DFT results

Within PBEsol, a neutral carbon monovacancy (V_C) in CHf4N3 (#65) (32-atom cell) is found to have a density of states within about 0.4 eV of the Fermi energy of 0.281 states/eV per atom.
Within optB88-vdW, TaMoSe4 (Cm) (remark: doubtful: it includes the strain energy of another functional's geometry) is found to have a ΔH_f of -0.7 eV per atom.
The (11-20) surface of SrCaBr4 (R-3m) (10.4 Å film) was studied in LDA, where its IP equals 5.7 eV.
As5In6P (#156) was studied in HSE06 (remark: doubtful), where its theoretical widest gap in the density of states around E_F equals 0.519 eV.
A cobalt-on-manganese substitution (Co_Mn) in B2Mn (#191) (1 in 8) was studied in PBEsol, where its substitution energy E_sub equals 1.2 eV.
Within LDA, neutral interstitial aluminum (Al_i) in AlGa5Sb6 (#156) (36-atom cell, from the pure elements) (remark: doubtful: it includes the strain energy of another functional's geometry) is found to have an E_f of 1.8 eV.
Au4Mn (#87) was studied in PBEsol, where its volume per atom equals 16 Å³ per atom.
tetragonal CsPb2Br5 (I4/mcm) was studied in PBE, where its unit cell dimension a equals 8.603 angstrom and its lattice constant c equals 16.06 angstrom. Experiment gives it a = 8.493, c = 15.179 Å (layered tetragonal, single crystal, 300 K, single-crystal XRD).